Within r²SCAN+D3(BJ), HfSi4C5 (P3m1, trigonal) is found to have an E_form of -0.25 eV/atom.

Within DFT-r2SCAN, ScCuOS (P4/nmm, tetragonal) (5 GPa) is found to have a volume per atom of 13.0 Å³/atom.

Within DFT-PBEsol, Na2LiTlI4 (Cmmm, orthorhombic) is found to have a volume per atom of 33.0 Å³/atom.

Within optB88-vdW, As2Se5 (Fdd2, orthorhombic) is found to have a calculated band gap Eg of 1.80 eV.

Within BEEF-vdW, V5Ni (P2/m, monoclinic) is found to have an E_form of -0.06 eV/atom.

Within DFT-HSE06, ScCuPtSn (F-43m) is found to have a DOS near EF (about ±0.2 eV) of 0.228 states/eV per atom and a mean magnitude of the group velocity on the Fermi surface of 5.828 10⁵ m/s.

MgZn3O4 (Cmmm) was studied in DFT-r2SCAN, where its a equals 6.019 angstrom, its length of lattice vector b equals 8.513 angstrom, its length of lattice vector c equals 3.016 angstrom, its crystallographic density Dx equals 6.113 g/cc and its nearest-neighbor distance averaged over all atoms equals 2.119 angstrom.

Within DFT-HSE06, MoAs2 (C2/m, monoclinic) (in the TaAs2 lattice) is found to have a calculated band gap Eg of 0.00 eV. Experiment gives unstrained MoAs2 (C2/m) a band gap of 0 eV (a metal, no gap).

Within SevenNet-0+D3(BJ) (machine-learned potential), Be4IrAl (F-43m) is found to have an E_form of -0.51 eV/atom.

Within DFT-HSE06, CdSnGeZnO4 (Pm, monoclinic) is found to have a calculated band gap Eg of 1.53 eV.

In2GaP3 (I-4m2, tetragonal) (-1.5% biaxial strain parallel to (001)) was studied in DFT-PBEsol, where its calculated band gap Eg equals 0.80 eV.

Within vdW-DF-C09, GaSBr (C2/m, monoclinic) is found to have a harmonic mean of the directional hole effective masses of 0.719 m₀.

Within DFT-PBEsol, TeO2 (Fdd2, orthorhombic) is found to have a calculated band gap Eg of 3.35 eV. Experimentally, TeO2 (P43212) has a band gap of 3.69 eV (powder, 295 K, diffuse reflectance).

Au2Ag3 (R-3m, rhombohedral) (in the Ni2Ag3 lattice) was studied in DFT-PBEsol, where its DOS near EF (about ±0.2 eV) equals 0.243 states/eV per atom.

Within DFT-PBEsol, MgSnP2 (I-42d, tetragonal) (uniaxial strain ∥ [110]: +1.2%) is found to have a volume per atom of 24.9 Å³/atom.

CaBi2O6 (P-31m, trigonal) (under biaxial strain of +1% in the (0001) plane, other dimensions fixed) was studied in DFT-HSE06 (remark: without LO-TO splitting), where its highest-frequency Γ mode without LO–TO splitting equals 588 1/cm.

Within DFT-r2SCAN, In5As4Sb (Imm2) (remark: doubtful: two programs disagree under PBEsol) is found to have a crystallographic density Dx of 5.554 g/cc.

Within DFT (LDA), Si3Te4 (R-3m, rhombohedral) (in the Ge3Te4 lattice) (remark: doubtful) is found to have a DOS near EF (about ±0.2 eV) of 0.481 states/eV per atom.

Within DFT-r2SCAN, LuZrTaO6 (P42nm, tetragonal) is found to have an E_form of -3.54 eV/atom.

Within DD-RSH-CAM, NaTlS (P4/nmm, tetragonal) (in the AgTlS lattice) is found to have a calculated smallest direct gap of 2.350 eV.

ScSeO3Cl (P21/m, monoclinic) was studied in DFT (LDA), where its calculated band gap Eg equals 3.84 eV.

CaGa2SiP4 (I-42m) was studied in OFR2, where its CBM effective mass equals 0.13 m₀.

Within r²SCAN+D3(BJ), V3S2Se3Te (Cm) is found to have an E_form of -0.85 eV/atom.

MgSc3Ag2 (P4/mmm, tetragonal) (in the MgSc3Pd2 lattice) was studied in r²SCAN+SOC, where its calculated band gap Eg equals 0.00 eV.